DFT results

## Ca2Ir4ZnGa3 (space group No. 115), neutral iridium-on-zinc antisite, supercell size: 40 atoms
r2SCAN+D3(BJ) results
mean density of states in a window of roughly ±0.4 eV centred on EF: 0.441 states/eV per atom

## Rb3KZn2Ge2 (space group No. 6), neutral germanium vacancy (site 2 of 2), supercell size: 32 atoms
r2SCAN meta-GGA results
largest atomic spin magnetic moment: 0.039 μ_B

## uranium trisilicide (USi3) (space group No. 221), yttrium at the uranium position, site fraction 1/8
optPBE-vdW results
mean density of states in a window of roughly ±0.4 eV centred on EF: 0.870 states/eV per atom

## LaNiCuSi2 (space group P4/nmm), (100) surface, 8.2 Å film
optPBE-vdW results
work function Φ: 4.0 eV

## Ni2SiO4 (space group Fd-3m), Ir substituting for Si, 1 in 4
DFT (PBEsol) results
remark: doubtful: the moment doesn't fit the electron count, so bands are partly filled on this k-mesh
net spin magnetisation per cell: 12.19 μ_B
largest atomic spin magnetic moment: 1.424 μ_B

## strontium nitride fluoride (Sr2NF) (space group No. 227), (001)-oriented surface, 7.9 Å thin film
DFT (PBEsol) results
surface energy per unit area: 0.5 J/m²

## MgCd3Zn2Te4S2 (space group No. 8)
r2SCAN meta-GGA results
mean atomic volume: 29 Å³ per atom

## delafossite silver aluminium oxide (space group No. 166), rhodium at the aluminum position, site fraction 1/13
B1WC results
calculated largest spacing between adjacent energy levels near the Fermi level: 2.475 eV
calculated HOMO-LUMO gap: 2.475 eV
experiment: undoped AgAlO2 (3-layer polytype, R-3m): band gap 3.2 eV (powder, diffuse reflectance)